Compound, Space group, Case, Method, Volume [Å³ per atom], experimental value
Ni₄Sr₃BaSi₄, No. 107, -, PET-OMAD-S (machine-learned potential), 22.9, -
AlGa₂NiIr₂Ti₃, No. 38, -, r2SCAN+SOC, 14.6, -
ordered W₀.₅Mo₀.₅O₃, No. 160, -, MACE-MPA-0 (machine-learned potential), 14.6, -
Ti4NiZn, P4/mmm, -, r²SCAN, 15.3, -
ZnCdSi₂SbP₃, No. 1, at 8 GPa, MACE-MPA-0 (machine-learned potential), 20.7, -
ordered Mg₀.₂Cd₀.₈Se, No. 160, -, GGA-PBEsol, 27.7, -
SnMgSe₃, No. 148, -, DFT-LDA, 24.2, -
ordered Mg₀.₇₅Hg₀.₂₅Te, No. 215, -, AM05, 34.0, -
Pd₂HfSr, No. 123, -, optB86b-vdW, 21.3, -
ordered Zr₀.₅Ti₀.₅Te₂, No. 10, -, HSE06+D3(BJ), 26.1, -
aluminum antimonide, -, -, HSE, 29.4, volume 28.86 Å³/atom (diffraction)
YLaIn₄, No. 216, -, HSEsol, 25.4, -
InGaGe2O7, Imma, -, r²SCAN, 10.0, -
Pt₃IrSi₈, No. 221, -, HSE, 15.6, -
SnCd₂SiAsSb₃, No. 1, -, r2SCAN+rVV10, 30.4, -
hexagonal diamond tin, No. 194, -1% biaxial strain in the (0001) plane, WC, 34.9, "unstrained Sn (I41/amd): volume 27.06 Å³/atom (298 K, diffraction)"